At the HSE level, magnesium aluminium oxide spinel (+1% [110] uniaxial strain) shows a calculated direct band gap of 7.102 eV. According to sX-LDA, AlN (F-43m) (-1.5% uniaxial strain along [111]) has a calculated direct band gap of 5.164 eV. Measurements on AlN (F-43m) find a smallest direct gap of 5.93 eV (film, spectroscopic ellipsometry). According to DSH, trigonal ordered In0.25Al0.75N (P3m1, #156) (at the lattice parameters of GaAl3N4) has a calculated bandgap of 3.44 eV. According to PET-OMAD-S (machine-learned potential), tetragonal IrCu (P4/nmm, #129) (remark: without LO-TO splitting) has a highest optical phonon frequency at Γ of 235 1/cm.